First-principles data

Q: What does HSE06 give for Fr2NaLiSe2 [P-4m2] (-1.5% uniaxial strain along [100])?
A: The volume is 32.7 Å³/atom.

Task: estimate the vdW-DF2 result for In2Ga3N5 [Cm].
Answer: volume 14.2 Å³/atom

Task: estimate the OFR2 result for HfSb [P6₃/mmc, No. 194].
Answer: volume 23.7 Å³/atom

Task: estimate the PBEsol result for Bi₂GaIn [I4̄2d, No. 122].
Answer: volume 34.5 Å³/atom

Q: What does r2SCAN give for molybdenum [Im3̄m, No. 229] ((111) in-plane biaxial strain of -1.5%)?
A: The volume is 15.5 Å³/atom.
In the lab, unstrained Mo (Im-3m) shows a volume of 15.58 Å³/atom (diffraction).

Q: What does PBEsol give for NaCu2SbS4 [I-42m]?
A: The volume is 21.3 Å³/atom.

Q: What does r²SCAN+D3(BJ) give for carbon diselenide [P4₂/mnm, No. 136] (at 0.5 GPa, starting from the P42/mnm structure)?
A: The volume is 28.5 Å³/atom.

Task: estimate the r²SCAN+rVV10 result for CuFe₃Ni₇Pt [Pmmm, No. 47].
Answer: volume 11.3 Å³/atom

Task: estimate the r2SCAN result for GeSi4C2 [R3m] (+1.5% biaxial strain in the (0001) plane).
Answer: volume 14.7 Å³/atom

Task: estimate the r²SCAN+rVV10 result for Pt₄SSe₉W [P3m1, No. 156].
Answer: volume 21.5 Å³/atom

Task: estimate the PBEsol result for O₃PbZn [R32, No. 155] (R32 ordered phase, 57% dissimilar pairs).
Answer: volume 12.3 Å³/atom

Task: estimate the GFN1-xTB (tight binding) result for Al₄As₄GaP [R3m, No. 160].
Answer: volume 22.0 Å³/atom

Q: What does SevenNet-0 (machine-learned potential) give for CrN₃NbTi [P3m1, No. 156] ((101̄0) in-plane biaxial strain of +2.25%)?
A: The volume is 10.1 Å³/atom.

Task: estimate the EAM (force field) result for TaMo8 [I4/mmm].
Answer: volume 15.8 Å³/atom

Task: estimate the r2SCAN result for F₆Hg₂Sn [P6̄2m, No. 189].
Answer: volume 16.1 Å³/atom

Q: What does r²SCAN+D3(BJ) give for C₇H₆N₂ [P2₁, No. 4]?
A: The volume is 9.3 Å³/atom.
When it is measured, the volume is 9.55 Å³/atom (110 K, diffraction).

Q: What does PET-MAD-S 1.6 (machine-learned potential) give for AuPt₂Sr₆ [P3̄1m, No. 162] ((0001) in-plane biaxial strain of +2.4%)?
A: The volume is 40.1 Å³/atom.

Q: What does BEEF-vdW give for niobium monosulfide [P6̄m2, No. 187] ((101̄0) in-plane biaxial strain of -1%)?
A: The volume is 15.5 Å³/atom.
Experimentally, unstrained NbS (P-6m2) has a volume of 15.55 Å³/atom (diffraction).

Task: estimate the BLYP+D3 result for AsF3 [Fm-3m].
Answer: volume 10.7 Å³/atom

Q: What does r²SCAN+rVV10+SOC give for Cu₄IrTi [F4̄3m, No. 216] ((001) in-plane biaxial strain of -1.2%)?
A: The volume is 12.1 Å³/atom.

Q: What does PET-OMat-S (machine-learned potential) give for RhPt5 [P4/mmm] (+1.5% biaxial strain in the (001) plane)?
A: The volume is 15.5 Å³/atom.

Q: What does r2SCAN give for Ca₃In₃MgSr [R3̄m, No. 166] (R3̄m ordered phase, 25% dissimilar pairs)?
A: The volume is 30.0 Å³/atom.

Task: estimate the TM result for Al₄GaN₂P₃ [I4̄m2, No. 119] (+1% strain applied along the [001] axis).
Answer: volume 15.6 Å³/atom

Q: What does GAM give for Ba₂OTe [P4/nmm, No. 129] ((001) in-plane biaxial strain of -1%)?
A: The volume is 33.8 Å³/atom.
Measurements on unstrained Ba2OTe (P4/nmm) find a volume of 31.49 Å³/atom (200 K, diffraction).

Task: estimate the r2SCAN result for Co₅Ta₃ [Cmmm, No. 65].
Answer: volume 12.9 Å³/atom

Q: What does SevenNet-l3i5 (machine-learned potential) give for CoFePt₅ [R3m, No. 160] (+0.5% strain applied along the [0001] axis)?
A: The volume is 14.5 Å³/atom.

Task: estimate the PBEsol result for Pt3Ge [I4/mcm] (at 9 GPa).
Answer: volume 14.5 Å³/atom

Task: estimate the r2SCAN result for Al₂Ga₂SeTe₅ [P1, No. 1].
Answer: volume 31.0 Å³/atom

Q: What does rVV10 give for C₁₆H₂₄F₄CuN₂ [C2, No. 5]?
A: The volume is 8.7 Å³/atom.

Task: estimate the PBEsol result for NaCl-type barium sulfide ((111) in-plane biaxial strain of +1.6%).
Answer: volume 32.4 Å³/atom
When unstrained BaS (Fm-3m) is measured, the volume is 32.58 Å³/atom (diffraction).

Q: What does HSE12s give for CuNi₃Sn₃ [Cm, No. 8]?
A: The volume is 16.3 Å³/atom.

Task: estimate the PBEsol result for AuInSr [Pnma, No. 62].
Answer: volume 25.5 Å³/atom